DFT results

Calculations on rock salt ZnO (at its own relaxed lattice constants) with GGA-PBEsol yield a lattice constant a of 4.264 Å.
Calculations on wurtzite AlN with Mg on 25% of the cation sites and Ta on 12.5% of the cation sites (stress-free, one quasi-random Al30Mg12Ta6N48 cell) with GGA-PBEsol (remark: not checked against measurements) yield a lattice constant a of 3.226 Å and a unit-cell parameter c of 5.053 Å.
Measurements on SnIrZr (P-62c) find a = 7.321, c = 7.322 Å (single crystal, single-crystal X-ray diffraction). With r²SCAN, we obtain for SnIrZr (P-62c) an a of 7.343 Å and a c-axis length of 7.408 Å.
Calculations on calcium-doped ZrO2 in the polar Pca2_1 phase, Ca on 6.25% of cation sites with compensating V_O on 3.12% of O sites (zero pressure, one Zr30Ca2O62 SQS) with HSE06 (remark: not checked against measurements; the polar phase is strongly distorted) yield a lattice constant a of 5.222 Å, a b of 5.085 Å and a unit-cell parameter c of 5.129 Å.